Computed values

* VNi2, (001) film, about 8 Å thick, with Ag for the outermost Ni: DFT-PBEsol density of states within about 0.2 eV of the Fermi level 0.859 states/eV per atom
* Ni2GeSi [Pmm2], (110) face, thickness t = 6.9 Å: DFT (LDA) surface energy 1.12 J/m2
* Na4CuPdF8 [P-1], neutral F vacancy (site 3 of 4), 28-atom cell: DFT-HSE06 calculated gap between filled and empty levels 2.509 eV, net spin moment of the cell 3 μB, largest spin moment on one atom 0.815 μB
* In3GaTe2Se2 [P3m1], Pb_In (next to 1 In and 3 Te), 1-in-12 replacement: r2SCAN+D3(BJ) lattice constant a 4.123 Å, lattice constant c 17.22 Å, mean distance from the doped site to its 4 nearest neighbours 2.954 Å, change in volume per atom 1.077 %
* AlInGa2O6 [R3], Cd_Al, 1-in-4 replacement: PBEsol+D3(BJ) net spin moment of the cell 1 μB, largest spin moment on one atom 0.139 μB
* ZrTiO4 [C2/m], (100) face, thickness t = 5.1 Å: DFT-PBEsol ionization energy 5.75 eV
* rock-salt CaSe, (110) face, thickness t = 6.3 Å: revTPSS electron affinity 2.56 eV; vs experiment: CaSe (Fm-3m): electron affinity = 2.32 eV (temperature dependence of conductivity and thermionic emission)
* Si: GFN1-xTB (tight binding) shear modulus (Hill average) 46.97 GPa, Young's modulus (Hill average) 118.8 GPa, elastic constant C11 129.3 GPa, elastic constant C12 61.41 GPa, elastic constant C44 58.40 GPa, Poisson's ratio (Hill average) 0.264; vs experiment: shear modulus = 66.6 GPa (isotropic aggregate from single-crystal data), Young's modulus = 165 GPa (bulk), C11 = 166 GPa (diamond, single crystal, pure), C12 = 63.93 GPa (diamond, 298 K, p-type, 410 ohm cm, ultrasound), C44 = 79.6 GPa (cubic, single crystal, 298 K), Poisson's ratio = 0.223 (isotropic average of measured elastic constants)
* MgCd2SeTe2 [Cm], (010) face, thickness t = 11.2 Å: HSE06@PBE ionization energy 6.06 eV
* GeSi5C2 [Pmm2]: GFN1-xTB (tight binding) density of states within about 0.4 eV of the Fermi level 0.049 states/eV per atom
* In3PAs2 [P3m1], neutral Va_As (site 2 of 2), 24-atom simulation cell: DFT-HSE06 calculated widest gap near the Fermi level 0.271 eV, calculated gap between filled and empty levels 0.000 eV; vs experiment: undoped In3PAs2 (alloy, F-43m): band gap = 0.7 eV (0 K, transmission edge and photoluminescence)
* CoNiSi4 [P4/mmm], (101) face, thickness t = 9.2 Å: DFT-PBE (remark: doubtful: it includes the strain energy of another functional's geometry) surface energy 1.25 J/m2